GGA-PBEsol run on Nb2Se5 (I4/mmm), at 7.5 GPa finished: crystallographic density D_x = 5.708 g/cm³, avg. NN distance r_NN = 2.463 angstrom, mean distance d_avg of the 2 nearest atoms from the Se site = 2.468 angstrom
GGA-PBEsol run on Cd2 Mg1 O3 (Cmc2_1) finished: calculated E_g^dir = 0.794 eV
GGA-PBE run on Mg1 O2 Zn1 (Pmn2_1), +1% axial strain in the [010] direction finished: cell volume per atom = 13 A^3/atom
GGA-PBEsol run on Hf1 Li8 O6 (R-3), under biaxial strain of +1.6% in the (0001) plane finished: unit-cell parameter a = 5.530 angstrom, lattice constant c = 15.21 angstrom, crystallographic density D_x = 4.082 g/cm³, avg. NN distance r_NN = 1.945 angstrom, shortest bond length from O to its first coordination sphere = 1.900 angstrom, longest O bond length in the first coordination shell = 2.430 angstrom
GGA-PBE run on C5 Ge1 Si4 (R3m), (0001)-plane biaxial strain: +3%, cell clamped out of plane finished: avg. NN distance r_NN = 1.923 angstrom, shortest bond length from Ge to its first coordination sphere = 1.983 angstrom, longest Ge bond length in the first coordination shell = 2.017 angstrom
PBE+D3(BJ) run on Au1 Sc1 Se2 (P3m1) finished: cell volume per atom = 24 A^3/atom
PBEsol+D3(BJ) run on As1 B4 P1 Sb2 (Pm) (remark: doubtful: it includes the strain energy of another functional's geometry) finished: formation energy from the elements = 0.1 eV per atom
TPSS run on N5 Nb2 Ta2 V1 (Imm2), P = 6 GPa finished: near-Fermi-level density of states (DOS, window half-width ≈ 0.2 eV) = 0.405 states/eV per atom
PBE0@PBE run on zincblende SiGe (F-43m) finished: calculated E_g^dir = 3.187 eV
MACE-MPA-0 (machine-learned potential) run on Al3 Cu2 In1 (Fmm2) finished: formation energy from the elements = -0.1 eV per atom
HSE06@PBE run on Pb1 Se2 Zn1 (P3m1) finished: calculated E_g^dir = 1.839 eV
rSCAN run on Br1 N1 Sr2 (R-3m), constrained to the Sr2NCl lattice finished: calculated energy gap = 2.1 eV
PBE+U run on TlCrV2O8 (P21/m) finished: magnetic moment per atom = 0.1 Bohr magnetons per atom
Stillinger-Weber (force field) run on Mo2 S1 Se3, sheet, +0.75% in-plane biaxial strain finished: E_strained − E_unstrained = 1.400 meV per atom, average in-plane stress (tensile positive) = 0.952 N/m
PBE+D3(BJ) run on Sb2 Se3 (Pnma), -1% axial strain in the [001] direction finished: longest Se bond length in the first coordination shell = 2.788 angstrom, average lateral strain = 0.317 %
rigid-ion Morse (force field) run on Li8 O6 Sn1 (P6_3cm) finished: cell volume per atom = 10 A^3/atom [measured: Li8 O6 Sn1 (R-3): volume = 8.77 Å³/atom (diffraction)]
GGA-PBE run on HfZr2SiO8 (C222) finished: CBM effective mass = 0.93 m_e
GGA-PBEsol run on α-Sn (Fd-3m) finished: unit-cell parameter a = 6.540 angstrom, crystallographic density D_x = 5.639 g/cm³, avg. NN distance r_NN = 2.832 angstrom, shortest bond length from Sn to its first coordination sphere = 2.832 angstrom, longest Sn bond length in the first coordination shell = 2.832 angstrom [measured: a = 6.49 Å (grey, 293 K), density = 5.75 g/cm³ (gray tin)]
DFT-LDA run on cubic HfO2 (Fm-3m), P = 6 GPa finished: cell volume per atom = 10 A^3/atom [measured: HfO2 (Fm-3m) at ambient pressure: volume = 11.15 Å³/atom (diffraction)]
PET-MAD-S 1.6 (machine-learned potential) run on Ba1 O6 Sn1 Sr1 Zr1 (F-43m), under biaxial strain of -1% in the (001) plane finished: E_strained − E_unstrained = 3.284 meV per atom, average in-plane stress (σ_xx + σ_yy)/2 (tensile > 0) = -3.776 GPa
WC run on LiInSe2 (Pna21) finished: cell volume per atom = 26 A^3/atom
GGA-PBE run on Ge5 Si3 (P3m1) (remark: without LO-TO splitting) finished: highest-frequency Γ mode without LO–TO splitting = 455 cm^-1
GGA-PBEsol run on B2 Nb1 Ta1 (Amm2), +1% axial strain in the [100] direction finished: near-Fermi-level density of states (DOS, window half-width ≈ 0.2 eV) = 0.221 states/eV per atom, E_strained − E_unstrained = 1.512 meV per atom, applied uniaxial stress (σ > 0 for tension) = 4.831 GPa
GGA-PBEsol run on O4 Si1 Sn1 (Cmmm), (001)-plane biaxial strain: +3%, cell clamped out of plane finished: ε_s = 15